DFT results

| formula | space group | system | method | result | expt. |
|---|---|---|---|---|---|
| C14H14N4O4 | P-1 | at 4 GPa | r²SCAN+D3(BJ) | V/N 7.8 Å³ per atom | C14H14N4O4 (P-1) at ambient pressure: volume 9.93 Å³/atom (298 K, diffraction) |
| PbSrCrSnO6 | F-43m, No. 216 | - | DFT (r2SCAN) | V/N 12.4 Å³ per atom | - |
| zircon-type LuVO4 | I4_1/amd, No. 141 | (001) biaxial strain, ε = +3% | DFT-PBEsol | calculated band gap 2.91 eV | unstrained LuVO4 (I41/amd): band gap 3.87 eV (luminescence excitation spectra) |
| Co5Pd | P-3m1, No. 164 | - | DFT-PBEsol | V/N 11.3 Å³ per atom | - |